1. Cd1 S1 Sn1 Te1 (#123): PET-OMat-S (machine-learned potential) lowest optical phonon at the zone centre (negative if imaginary) -116.3 cm⁻¹
2. BeSO4 (I-4): DFT (PBE) calculated band gap 6.93 eV
3. NbWO4 (P21/c), at 6 GPa: DFT (PBE) longest distance from Nb to its first shell of neighbours 2.098 Å, change in volume -2.155 %
4. B2 MgY (Pm-3m): DFT (r2SCAN) (remark: without LO-TO splitting) top optical phonon 230 cm⁻¹
5. Hf2 K1 O6 Sc1 (#38): DFT (PBEsol) hole mass (harmonic mean over directions) 1.792 m_e
6. Mo2 Ni1 Ru2 Si4 (#156): DFT (PBEsol) density 6.969 g/cm³, mean distance to the nearest neighbour 2.385 Å, lattice constant a 3.863 Å, lattice constant c 10.42 Å, mean distance from the Ru site to its 8 nearest neighbours 2.467 Å
7. Bi1 Li2 Lu1 S4 (#12): LAK calculated band gap 2.66 eV
8. Bi1 In1 Se3, two-dimensional structure, biaxially strained in plane by +0.75%: MACE-MPA-0 (machine-learned potential) energy relative to the unstrained cell 0.874 meV/atom, mean in-plane stress, positive in tension 0.640 N/m
9. Ba1 Mn1 P1 Sb1 (#139): TPSS calculated band gap 0.00 eV
10. PbTe (P63/mmc): DFT (PBEsol) calculated smallest direct gap 0.993 eV [experiment: PbTe (rocksalt, Fm-3m): smallest direct gap = 0.32 eV (300 K, direct)]
11. Co1 Ir1 (#129), P4/nmm configuration, 50% heteroatomic pairs: DFT (PBE) volume 12.7 Å³ per atom
12. Cr2 Mn2 O8 Rb1 (#12): DFT (r2SCAN) net moment 0.85 μB per atom
13. Cu1 Ru1 (#123): MACE-MPA-0 (machine-learned potential) bulk modulus 204 GPa
14. In1 O8 Si2 Ta1 (#119): revTPSS mean electron mass 1.41 electron masses
15. O3 Si1 Zn1 (#8), -1% equibiaxial strain in (001): DFT (PBEsol) mean electron mass 0.31 electron masses
16. Al2 Nb1 (#139), at a pressure of 6 GPa: DFT (r2SCAN) density of states within about 0.2 eV of the Fermi level 0.578 states/eV per atom, mean Fermi velocity 5.464 10⁵ m/s
17. α-GeTe (#160): DFT (PBE) volume 28.7 Å³ per atom [experiment: GeTe (Fm-3m): volume = 26.81 Å³/atom (diffraction)]
18. Ba3 Nb2 O9 Zr1 (#164): DFT (PBE) energy of formation -2.98 eV per atom
19. Al2 In1 N3 (#156), -4.5% equibiaxial strain in (0001): DFT (PBEsol) energy relative to the unstrained cell 62.96 meV/atom, mean in-plane stress, positive in tension -19.73 GPa
20. ordered CdS0.5Se0.5 (#129): vdW-DF energy of formation -0.62 eV per atom
21. O2 Ti1 (#227): SevenNet-l3i5 (machine-learned potential) volume 24.8 Å³ per atom [experiment: O2 Ti1 (P42/mnm): volume = 10.38 Å³/atom (diffraction)]
22. C1 Hf2 N2 Ti1 (#156), -0.5% equibiaxial strain in (11-20): DFT (PBE) strain normal to the (11-20) plane 0.295 %
23. WMoO6 (P4cc), +2% biaxial strain in the (110) plane: revPBE (remark: doubtful: the gap is so narrow that the bands may be inverted) mean electron mass 0.31 electron masses
24. Ag1 O1 (#131), +1.6% (001) biaxial strain, out-of-plane dimension fixed: DFT-LDA density of states within about 0.2 eV of the Fermi level 0.438 states/eV per atom, mean Fermi velocity 3.618 10⁵ m/s